DFT results

| Compound | Space group | Case | Method | Remark | Result | experiment |
|---|---|---|---|---|---|---|
| lenaite (silver iron sulfide) | - | substitutional Pb impurity at the Ag site, 1 out of 16 | PBE0 | doubtful | theoretical widest gap near the Fermi level 1.787 eV; theoretical gap between filled and empty levels 1.787 eV; net spin moment of the cell 1 μB | AgFeS2 (I-42d): band gap 0.88 eV (nanostructure, optical measurements on nanowire ensembles) |
| Mg3CdSe4 | P-43m | neutral Cd vacancy, 32-atom cell | DD-RSH-CAM | - | theoretical widest gap near the Fermi level 2.516 eV; theoretical gap between filled and empty levels 0.000 eV; net spin moment of the cell 2 μB; largest spin moment on one atom 0.283 μB | - |
| Hg<sub>2</sub>Zn<sub>2</sub>S<sub>3</sub>Se | Pm, No. 6 | - | M05 | - | theoretical widest gap near the Fermi level 2.559 eV; theoretical gap between filled and empty levels 2.559 eV | - |
| Cu3Nb2O8 | P-1 | Au substituting for Cu (site 1 of 2), 1 in 6 | HSE06 | not the ground state; doubtful | theoretical widest gap near the Fermi level 1.557 eV | Cu3Nb2O8 (P-1): band gap 2.5 eV (film, 145 nm, 295 K, UV-vis absorption edge) |
| ordered In<sub>0.375</sub>Ga<sub>0.625</sub>N | Pm, No. 6 | neutral interstitial N, periodic cell with 32 atoms | HISS | - | theoretical widest gap near the Fermi level 2.081 eV; theoretical gap between filled and empty levels 2.081 eV; net spin moment of the cell 1 μB; largest spin moment on one atom 0.268 μB | - |
| In<sub>2</sub>PbBr<sub>6</sub> | R3, No. 146 | - | r2SCAN+rVV10 | - | theoretical widest gap near the Fermi level 2.239 eV; theoretical gap between filled and empty levels 2.239 eV | - |
| InAt<sub>3</sub> | C2/m, No. 12 | substitutional Hg impurity at the In site, 1 out of 8 | HSE06+D3(BJ) | - | theoretical widest gap near the Fermi level 1.367 eV; theoretical gap between filled and empty levels 0.000 eV | - |
| zinc orthovanadate | Cmce, No. 64 | substitutional Co impurity at the vanadium site, 1 out of 4 | r2SCAN | - | theoretical widest gap near the Fermi level 0.607 eV; theoretical gap between filled and empty levels 0.000 eV | undoped Zn3V2O8 (Cmce): band gap 2.96 eV (powder, UV-vis absorption edge with integrating sphere) |
| Cd<sub>2</sub>Zn<sub>2</sub>STe<sub>3</sub> | Pm, No. 6 | - | r2SCAN+rVV10 | - | theoretical widest gap near the Fermi level 1.204 eV; theoretical gap between filled and empty levels 1.204 eV | - |
| K<sub>2</sub>AcBiSe<sub>4</sub> | P2/m, No. 10 | - | HSE06 | - | theoretical widest gap near the Fermi level 2.359 eV; theoretical gap between filled and empty levels 2.359 eV | - |
| K<sub>2</sub>Y<sub>4</sub>Cu<sub>4</sub>Se<sub>9</sub> | C2/m, No. 12 | neutral interstitial Se, periodic cell with 38 atoms | MS-B86bl | - | theoretical widest gap near the Fermi level 1.221 eV; theoretical gap between filled and empty levels 1.221 eV | - |
| Zn<sub>2</sub>CrAl<sub>3</sub>O<sub>8</sub> | R-3m, No. 166 | substitutional Pb impurity at the Cr site, 1 out of 4 | r2SCAN+rVV10 | doubtful | theoretical widest gap near the Fermi level 1.292 eV | - |